Within MACE-MPA-0 (machine-learned potential), tetragonal HgCd₆Te₇ (space group I4̄m2) (remark: without LO-TO splitting) is found to have a highest zone-center phonon frequency of 149 cm⁻¹.

Within PET-OMAD-S (machine-learned potential), monoclinic Hf₄Pt₂In₅ (space group P2/m) is found to have a volume of 21 Å³ per atom.

tetragonal Ca₂ZnGe₂O₇ (space group P4̄2₁m) was studied in r²SCAN, where its mean electron effective mass equals 0.41 electron masses.

orthorhombic LiUFe₄As₄ (space group Cmmm) was studied in GGA-PBEsol, where its spin polarisation near the Fermi level equals 45.54 %, its shear modulus (Hill average) equals 55.47 GPa, its Young's modulus (Hill average) equals 146.7 GPa, its Poisson's ratio (Hill average) equals 0.322, its longitudinal speed of sound in a polycrystal equals 4.948 km/s and its transverse speed of sound in a polycrystal equals 2.535 km/s.

Within PBEsol+DMFT, tetragonal Ag₈Fe (space group I4/mmm) (remark: not the ground state) is found to have a largest lasting moment of a d shell in the paramagnet of 2.787 μB and a largest instantaneous moment of a d shell of 2.855 μB.

monoclinic HfTi₂PdNi₃P₄ (space group Pm) (-1% biaxial strain in the (001) plane) was studied in r²SCAN, where its longest distance from Pd to its first shell of neighbours equals 3.021 Å and its strain normal to the (001) plane equals 0.761 %.

H3PO4 (space group Cm) (at 2 GPa) was studied in r2SCAN+D3(BJ), where its volume equals 8 Å³ per atom. Experiment gives H3PO4 (P212121) at ambient pressure a volume of 8.30 Å³/atom (295 K, diffraction).

trigonal Sn₂V₂STe₇ (space group P3m1) was studied in rev-vdW-DF2, where its density of states within about 0.4 eV of the Fermi level equals 0.681 states/eV per atom, its spin polarisation near the Fermi level equals -5.88 % and its largest spin moment on one atom equals 0.850 μB.

Within GGA-PBEsol, rhombohedral Ti₂SbBi (space group R3̄m) is found to have an elastic Debye temperature of 260.9 K.

orthorhombic Sn₂SeTe (space group Pmn2₁) (+1.6% uniaxial strain along [100]) was studied in r2SCANh, where its calculated band gap equals 1.0 eV.

Within PBEsol+U, Cu2NiO2 (space group C2/c) (spins parallel) is found to have a net magnetic moment of 0.4 μB per atom.

BaScRhO6 (space group P-31c) (-2% biaxial strain in the (0001) plane) was studied in r²SCAN, where its largest spin moment on one atom equals 1.031 μB, its energy relative to the unstrained cell equals 6.884 meV/atom and its mean in-plane stress, positive in tension equals -3.379 GPa.

Within GGA-PBEsol, Mn3Fe3Co2Pd2 (space group P4mm) is found to have a volume of 12 Å³ per atom.

cubic Cu₆AlGaPtO₈ (space group F4̄3m) was studied in MACE-MPA-0 (machine-learned potential) (remark: without LO-TO splitting), where its highest zone-center phonon frequency equals 690 cm⁻¹.

Within GGA-PBEsol, orthorhombic SrMn₂N₃ (space group Cmcm) (-2.25% biaxial strain in the (010) plane, other dimensions held) is found to have a density of states within about 0.4 eV of the Fermi level of 0.613 states/eV per atom, an energy relative to the unstrained cell of 11.76 meV/atom and a mean in-plane stress, positive in tension of -5.532 GPa.

Within HSE, cubic NbRuFeIn (space group F4̄3m) is found to have a calculated smallest direct gap of 1.389 eV.

monoclinic PbCd₃S₄ (space group Pm) was studied in r²SCAN, where its volume equals 27 Å³ per atom.

cubic Kr (space group Im3̄m) was studied in HSE06+D3, where its volume equals 56 Å³ per atom.

Within HSE, orthorhombic InAl₄NAs₄ (space group Imm2) is found to have a calculated smallest direct gap of 1.063 eV.

Within HSE06+D3, orthorhombic In₂Te₃ (space group Cmc2₁) (+1% biaxial strain in the (001) plane) is found to have a lattice constant a of 4.424 Å, a lattice constant b of 22.03 Å, a lattice constant c of 7.122 Å, a density of 5.859 g/cm³, a mean distance to the nearest neighbour of 2.809 Å and a shortest distance from Te to its first shell of neighbours of 2.746 Å. As measured, unstrained In2Te3 (β, F-43m) has a density of 5.73 g/cm³ (300 K).

Within LDA, Sc2CoGa (space group P4/mmm) is found to have a formation energy of -0.6 eV per atom.

Within HSE, rhombohedral K₄CdAs₂ (space group R3̄m) is found to have a formation energy of -0.5 eV per atom.

Within LDA, TaW2Al6 (space group C222) is found to have a calculated band gap of 0.0 eV.

Within HSE, trigonal InAsSSe₂ (space group P3m1) is found to have a calculated band gap of 1.0 eV.

Within PBEsol+DMFT, tetragonal Sc₂FeGaC (space group P4/mmm) is found to have a largest lasting moment of a d shell in the paramagnet of 0.489 μB, a largest instantaneous moment of a d shell of 1.841 μB and a mass enhancement of the quasiparticles of 1.397.

trigonal Pt₅S₈Se₂ (space group P3̄m1) (+2% uniaxial strain along [1-100]) was studied in HSE06+D3, where its lattice constant a equals 3.613 Å, its lattice constant c equals 25.63 Å, its density equals 8.065 g/cm³, its mean distance to the nearest neighbour equals 2.398 Å, its shortest distance from Pt to its first shell of neighbours equals 2.379 Å and its longest distance from Pt to its first shell of neighbours equals 2.479 Å.

Within SevenNet-0 (machine-learned potential), Sr2Rh4NiP3 (space group P-4m2) (+1% biaxial strain in the (100) plane) is found to have a volume of 17 Å³ per atom.

Within MACE-MPA-0 (machine-learned potential), orthorhombic SrCd₂YTe₄ (space group Imma) (Imma order with 62% unlike pairs) is found to have a bulk modulus of 39 GPa.

monoclinic P₂WO₆ (space group C2/m) was studied in r²SCAN, where its density equals 4.310 g/cm³, its mean distance to the nearest neighbour equals 1.670 Å, its lattice constant a equals 16.29 Å, its lattice constant b equals 3.691 Å, its lattice constant c equals 8.886 Å and its β of the conventional cell equals 99.74 °.

Within HSE, hexagonal Nb₃AlN₂ (space group P6₃/mmc) (-3% biaxial strain in the (0001) plane) is found to have a calculated band gap of 0.0 eV.

Within optB88-vdW, orthorhombic TaWCo₃Ni₃ (space group Amm2) is found to have a density of states within about 0.2 eV of the Fermi level of 0.536 states/eV per atom.

Within r²SCAN, monoclinic Ti₃SnO₈ (space group P2) (-0.75% uniaxial strain along [100]) is found to have a hole mass (harmonic mean over directions) of 1.480 m_e, an energy relative to the unstrained cell of 0.392 meV/atom and a uniaxial stress, positive in tension of -1.412 GPa.